First-principles data

1. zirconium nitride iodide [R-3m, no. 166], (0001) in-plane biaxial strain of -1.5%: rev-vdW-DF2 electron effective mass m* 0.86 mₑ
2. tricopper germanide [P-6m2, no. 187], +1.5% equibiaxial strain in (0001), other strain components zero: GGA-PBEsol (remark: doubtful) strain energy per atom 4.879 meV/atom
3. MgCdZnO3 [P3m1, no. 156]: GGA-PBE volume per atom 11.1 Å³/atom
4. silver chromium disulfide [R-3m, no. 166]: GGA-PBEsol density ρ 5.016 g/cm3, average nearest-neighbor distance 2.345 Å, lattice parameter a 3.447 Å, c lattice constant 21.62 Å, average of the 2 shortest interatomic distances from the Ag site 2.341 Å
5. HfNb3N4 [C2/m, no. 12]: GGA-PBE volume per atom 10.9 Å³/atom
6. Cu4MgPb [P-6m2], at 10 GPa: SCAN calculated E_g 0.00 eV
7. In2GaP3 [P3m1, no. 156]: PBE+D4 volume per atom 23.9 Å³/atom
8. Sr [Im-3m]: r²SCAN bulk modulus B 11 GPa [experimental value: Sr (Fm-3m): bulk modulus 12.4 GPa (quoted experiment)]
9. KLaTe2 [R-3m, no. 166]: MACE-MPA-0 (machine-learned potential) volume per atom 40.1 Å³/atom [experimental value: volume 38.36 Å³/atom (diffraction)]
10. gadolinium oxyselenide [P-3m1, no. 164], -3.6% strain along the [0001] axis, no transverse cell relaxation: GGA-PBE magnetic moment per atom 2.80 μB per atom
11. V3Mn [Cmmm, no. 65], [001] axis strained uniaxially by +2.4%: GGA-PBE lattice parameter a 2.909 Å, b-axis length 4.197 Å, c lattice constant 8.337 Å, density ρ 6.780 g/cm3, average nearest-neighbor distance 2.475 Å, minimum distance from Mn to its nearest neighbors 2.449 Å
12. tetragonal barium metatitanate: GGA-PBEsol lowest optical phonon frequency at Γ (imaginary shown as negative) -107.9 cm-1, relative permittivity ε_r (electronic contribution, averaged over directions) 6.284, zero-frequency electronic refractive index (directional average) 2.507, n_e − n_o -0.133 [experimental value: electronic permittivity 5.4, refractive index 2.4 (perovskite), size of the birefringence 0.056 (single crystal, at 546 nm, 298 K)]
13. SnS2, sheet: GGA-PBE ionization potential 6.81 eV
14. cubic perovskite lanthanum scandium oxide: revTPSS (remark: doubtful: it includes the strain energy of another functional's geometry) E_f -3.38 eV per atom
15. ordered Hf0.75Zr0.25O2 [P-4m2, no. 115]: LDA electron effective mass m* 0.93 mₑ
16. alpha-yttrium trialuminide: PET-OMAD-S (machine-learned potential) volume per atom 19.1 Å³/atom